At the DFT (LDA) level, WNbS3Se in P3m1 shows a volume per atom of 18 Å3/atom.
At the r2SCAN+SOC level, C15 V2Hf in Fd-3m, No. 227 shows a volume per atom of 16 Å3/atom. Experimentally, it has a volume of 16.80 Å³/atom (diffraction).
According to rev-vdW-DF2, ordered Sn0.5Ge0.5O in P4/nmm, No. 129 (ε_biax = +1.6% in the (001) plane) has a volume per atom of 16 Å3/atom.
At the DFT (LDA) level, Sb2S3 in R-3m shows a volume per atom of 23 Å3/atom. When Sb2S3 (Pnma) is measured, the volume is 24.25 Å³/atom (173 K, diffraction).
According to PBE+D3(BJ), Sn2TaSe6 in P-3m1, No. 164 (ε_biax = +3% in the (0001) plane) has a volume per atom of 25 Å3/atom.
According to SevenNet-l3i5 (machine-learned potential), Li2NF in P-6m2 (at 15 GPa) (remark: doubtful: it relaxed to a cell whose proportions differ from the given one's by over 8%) has a volume per atom of 8 Å3/atom.
According to PET-OMat-S (machine-learned potential), MoW2O9 in Cmmm, No. 65 (ε_biax = -4.5% in the (010) plane) has a volume per atom of 14 Å3/atom.
According to DFT (PBEsol), Mo5Sr5Si6 in Cm, No. 8 has a volume per atom of 23 Å3/atom.
At the DFT (PBEsol) level, B3NP2 in Imm2, No. 44 (ε_biax = +1% in the (100) plane) shows a volume per atom of 10 Å3/atom.
According to PET-OMAD-S (machine-learned potential), Ti2AlLiO6 in Pmm2, No. 25 (external pressure of 9 GPa) has a volume per atom of 10 Å3/atom.
According to DFT (LDA), BiBr3 (bismuth bromide) in P6322, No. 182 has a volume per atom of 32 Å3/atom. When BiBr3 (C2/m) is measured, the volume is 36.37 Å³/atom (diffraction).
At the rVV10 level, hexagonal diamond silicon in P63/mmc, No. 194 shows a volume per atom of 21 Å3/atom. Measurements on Si (Fd-3m) find a volume of 20.02 Å³/atom (298 K, diffraction).
At the GFN1-xTB (tight binding) level, ordered Sn0.125Si0.375Ge0.5 in Cc, No. 9 shows a volume per atom of 24 Å3/atom.
According to DFT (PBE), orthorhombic manganese phosphide in Pnma, No. 62 has a volume per atom of 12 Å3/atom. Experiment gives it a volume of 12.34 Å³/atom (diffraction).
At the PET-OMAD-S (machine-learned potential) level, GeSbCl in P3m1 (remark: doubtful: it relaxed to a cell whose proportions differ from the given one's by over 8%) shows a volume per atom of 25 Å3/atom.
At the PET-MAD-S 1.6 (machine-learned potential) level, Rh2O3(III)-type indium(III) oxide (ε_biax = -1.5% in the (001) plane) shows a volume per atom of 12 Å3/atom. Measurements on unstrained In2O3 (R-3c) find a volume of 12.61 Å³/atom (diffraction).